Calculated properties

Ni2Ga2Se5 in P-3m1, #164; r²SCAN+rVV10; mean density of states in a window of roughly ±0.2 eV centred on EF 0.398 states/eV per atom; Voigt–Reuss–Hill shear modulus 24.77 GPa; Hill-averaged Young's modulus 63.21 GPa; elastic constant C11 121.4 GPa; elastic constant C12 40.40 GPa; elastic constant C13 18.71 GPa
antiperovskite Ca3SnO, under uniaxial strain of -0.75% in the [111] direction; r²SCAN-L; E_strain 0.640 meV/atom; tension-positive uniaxial stress -0.974 GPa
Pt8SeS7 in P1, #1, under uniaxial strain of -1.6% in the [010] direction; DFT (PBEsol); E_strain 1.716 meV/atom; tension-positive uniaxial stress -1.940 GPa
PtZr3S6Se2 in R-3m, #166; vdW-DF2; volume per atom 25.2 Å3/atom
tungsten phosphide in I41md, #109; RPA@r²SCAN; E_f -0.37 eV/atom
Au4Al4TeSe7 in Pm, #6; SevenNet-l3i5 (machine-learned potential); minimum optical phonon frequency ω_min at the Γ point (imaginary modes negative) 31.65 cm-1
MgCd2Zn2O5 in I-4m2, #119; vdW-DF2; calculated direct band gap 0.695 eV
Mn4Ni5 in I4/mmm, #139, +3% (001) biaxial strain; GAM (remark: not the ground state); magnetic moment per atom 1.90 μB per atom
Li2PtIn in F-43m, #216; PET-OMat-S (machine-learned potential); incompressibility 71 GPa
Ni3In2Bi in P6/mmm, #191, P6/mmm chemical order, 67% hetero-pairs; r2SCAN meta-GGA; ρ 9.619 g/cm3; nearest-neighbor distance averaged over all atoms 2.657 Å
Ru2CoPt4Cu in P4/mmm, #123; rVV10; mean density of states in a window of roughly ±0.2 eV centred on EF 1.139 states/eV per atom; spin polarization P close to the Fermi level -15.42 %; Voigt–Reuss–Hill shear modulus 93.64 GPa; Hill-averaged Young's modulus 245.6 GPa; elastic constant C11 298.9 GPa; elastic constant C12 185.4 GPa
HfCr4Ga3 in P4/mmm, #123; r2SCAN meta-GGA; volume per atom 15.0 Å3/atom
Si3ZrO8 in P-42m; evGW@r²SCAN; calculated direct band gap 6.932 eV
ZnAs2Te in R3m, #160, +0.5% (0001) biaxial strain; rev-vdW-DF2; volume per atom 25.6 Å3/atom
CuGa2SbS2 in I-4m2, #119, lattice fixed to that of CuGa2AsS2; r²SCANh; calculated VBM–CBM gap 0.48 eV
CuAlSe2 in Pmm2; PET-OMAD-S (machine-learned potential); energy relative to the I-42d ordering 9.133 meV/atom
PtNiCu3Al5 in P4mm, #99; r2SCAN meta-GGA; volume per atom 13.0 Å3/atom
CaAlSbS in R3m, #160; HSEsol; calculated VBM–CBM gap 1.97 eV
Hf6InGaN in F-43m; MVS; mean density of states in a window of roughly ±0.2 eV centred on EF 0.800 states/eV per atom
B5N2Sb3 in Cm, #8; WC; mean density of states in a window of roughly ±0.2 eV centred on EF 0.096 states/eV per atom
NiAs-type niobium monosulfide, under uniaxial strain of +3% in the [1-100] direction; r2SCAN meta-GGA; average Poisson strain -0.936 %
C8H12 in C2/c, #15; HISS; calculated VBM–CBM gap 7.85 eV
LiNiNO4 in Pnma, #62; PBE+U; E_f -1.22 eV/atom
RuAl2 in Fddd, #70; r2SCAN meta-GGA; Debye temperature ΘD from the average sound velocity 591.4 K [lab value: Debye temperature 520 K (orthorhombic TiSi2 type, ceramic, from elastic constants, ultrasonic pulse echo)]